According to SevenNet-0 (machine-learned potential), orthorhombic VLuGe4 (#22) (remark: without LO-TO splitting) has a top zone-centre optical mode of 214 cm-1.
According to DFT-LDA, rhombohedral AlFeBi2O6 (#146) (remark: not the ground state; doubtful: it includes the strain energy of another functional's geometry) has a ΔH_f of -1.9 eV/atom.
At the GGA-PBE level, Mg5CdO6 (C2/m) (-0.75% biaxial strain in the (001) plane) (remark: doubtful) shows a reciprocal of the direction-averaged inverse hole effective mass of 3.129 m₀.
At the HSE06@PBE level, GaAl5Sb6 (P3m1) shows a computed minimum direct band gap of 1.153 eV.
According to GW (G0W0 from PBE), trigonal ordered Sc0.25Al0.75N (#156) (pressurized to 4 GPa) has a computed minimum direct band gap of 4.465 eV.
According to GGA-PBE, InGaAlAs3 (Imm2) (-1% uniaxial strain along [010]) has a strain energy per atom of 0.775 meV atom⁻¹ and a uniaxial stress σ (positive in tension) of -0.926 GPa.
At the r²SCAN level, orthorhombic VNbO4 (#65) ([001] axis strained uniaxially by +0.75%) shows a near-Fermi-level density of states (DOS, window half-width ≈ 0.2 eV) of 0.451 states/eV per atom, a spin polarisation of the electronic states near the Fermi level of 96.38 %, a max. atomic spin moment m_s of 1.770 μ_B, a strain energy per atom of 4.392 meV atom⁻¹ and a uniaxial stress σ (positive in tension) of 2.264 GPa.
At the GGA-PBE level, orthorhombic SnCd2O4 (#55) shows an average volume per atom of 13 Å^3/atom. When it is measured, the volume is 12.51 Å³/atom (diffraction).
According to SevenNet-l3i5+D3(BJ) (machine-learned potential), GaAlN2 (P3m1) (-1% uniaxial strain along [0001]) has a strain energy per atom of 1.090 meV atom⁻¹ and a uniaxial stress σ (positive in tension) of -3.186 GPa.
According to rev-vdW-DF2, rhombohedral AlYN2 (#166) has an average volume per atom of 12 Å^3/atom.
At the GFN1-xTB (tight binding) level, zinc-blende AlP (F-43m) shows an average volume per atom of 21 Å^3/atom.
At the AM05 level, rhombohedral ZnGaInO4 (#160) (+2% [11-20] uniaxial strain, lateral dimensions fixed) shows an electron band mass of 0.18 m₀. In the lab, unstrained ZnGaInO4 (amorphous) shows an electron mass of 0.34 m_e.
At the GGA-PBEsol level, orthorhombic Co6GeSi5 (#25) ([001] axis strained uniaxially by -1.5%) shows a longest center-to-vertex distance in the Ge coordination polyhedron of 2.743 Å and a mean transverse strain ε_trans of 0.415 %.
According to PET-OMat-S (machine-learned potential), GaAlNP (P3m1) has an average volume per atom of 16 Å^3/atom.
According to GGA-PBE, orthorhombic Al2Ga11Cr5 (#38) has a lattice parameter a of 3.761 Å, a lattice constant b of 3.763 Å and a c-axis length of 37.66 Å.
According to GGA-PBEsol, hexagonal Ru3ThSi2 (#191) has a c33 of 305.0 GPa, a c44 of 105.0 GPa, a ν (Hill average) of 0.302, an aggregate compressional wave velocity V_P of 5.775 km s⁻¹, a polycrystalline shear wave velocity of 3.074 km s⁻¹ and a θ_D from the mean sound velocity of 405.0 K.